Calculated properties

1. Lu2O6U in P2/c: r²SCAN B0 163 GPa
2. strontium lutetium oxide (SrLu2O4) in Pnma: r²SCAN B0 136 GPa
3. Cr2B in I4/mcm: r²SCAN B0 314 GPa
4. CuGa6Pd2 in P-3m1: r²SCAN B0 105 GPa
5. AuTe2Y in Cm: r2SCAN+rVV10 B0 41 GPa
6. Cu2HgS3SnTe in Cm: r²SCAN B0 63 GPa
7. lithium zinc phosphide (LiZnP) in F-43m: r²SCAN B0 70 GPa
8. Na2Ba6Ni in Fm-3m: r²SCAN B0 9 GPa
9. As3Ni3Zr2 in Pnma: r²SCAN B0 160 GPa
10. Sc6Se2S3 in C2/m: r²SCAN B0 86 GPa
11. Pd4Si2Y in Pnma: r²SCAN B0 145 GPa
12. As2GeTe4 in R-3m: r2SCAN+rVV10 B0 40 GPa
13. lanthanum formate (La(HCO2)3) in R3m: r²SCAN B0 76 GPa
14. Li3Au2In3 in R3m: r²SCAN B0 66 GPa
15. GeHf2Sb3 in P-4m2: r2SCAN+rVV10 B0 103 GPa
16. Ti3Fe in Immm: r²SCAN B0 120 GPa
17. GdInMg in P-62m: r²SCAN B0 56 GPa
18. åkermanite (dicalcium magnesium disilicate): r2SCAN+rVV10 B0 100 GPa; vs observed: bulk modulus = 99 GPa (powder, synchrotron X-ray diffraction below about 1.7 GPa)
19. Co4Fe2GaSi in P4/mmm: r²SCAN B0 215 GPa
20. Ge4Ti3Zr2 in Pnma: r²SCAN B0 141 GPa
21. As4Ni3O16Zn3 in P2_1/c: r2SCAN+U B0 76 GPa
22. S3TeY4 in P6_3/mmc: r²SCAN B0 88 GPa
23. MnPt7 in Fm-3m: r2SCAN+rVV10 B0 261 GPa
24. AlCaLiN2 in P2_1/c: r²SCAN B0 118 GPa